Simulation summary

According to HSE06+D3(BJ), C4H12CuN2O6 (C2/c) has a calculated bandgap of 4.11 eV. At the r2SCAN level, HfTiCoIn (P4mm) (-1% uniaxial strain along [110]) shows a calculated bandgap of 0.00 eV. According to HSE03, LiVPO5 (Pnma) has a calculated bandgap of 2.57 eV. At the LDA level, Fe (Fm-3m) (+1.5% uniaxial strain along [111], other dimensions held) shows a calculated bandgap of 0.00 eV. Measurements on unstrained Fe (phase not stated) find a band gap of 0 eV (a metal, no gap). According to HSE06, HfCu2SSe2 (C2/m) (-1.2% [010] uniaxial strain) (remark: doubtful: the k-points may have missed a band edge, or a crossing of bands) has a calculated bandgap of 1.49 eV. At the HSE06+D3(BJ) level, SbS2H (R3m) shows a calculated bandgap of 0.00 eV. At the HSE06 level, ZrSrBaS4 (P2_1/m) (same cell size and shape as BaSrTiS4) shows a calculated bandgap of 3.23 eV. According to GW (G0W0 from r²SCAN), Sc2S2Te (Immm) has a calculated bandgap of 2.10 eV. At the r2SCAN level, SnIn2S4 (Cmcm) (same cell size and shape as Sc2SnS4) (remark: doubtful: the gap is so narrow that the bands may be crossed or inverted) shows a calculated bandgap of 0.06 eV. At the BEEF-vdW level, Pb4SnSe2Te3 (R3m) shows a calculated bandgap of 0.48 eV. At the HSE03 level, Pd5PtC2 (C2) shows a calculated bandgap of 0.00 eV. According to SCAN, hcp krypton has a calculated bandgap of 8.01 eV. In the lab, Kr (Fm-3m) shows a band gap of 11.59 eV. At the HSE06 level, Al3GaMg2O8 (R3m) (under biaxial strain of -2.4% in the (10-10) plane) shows a calculated bandgap of 5.79 eV. According to r2SCAN, In2Ga3As2Bi3 (Imm2) (-1.5% biaxial strain in the (001) plane) has a calculated bandgap of 0.00 eV. At the HSE06 level, Mo5Zr3 (Im-3m) shows a calculated bandgap of 0.00 eV. According to WC, ZrVSb (I4/mmm) has a calculated bandgap of 0.00 eV.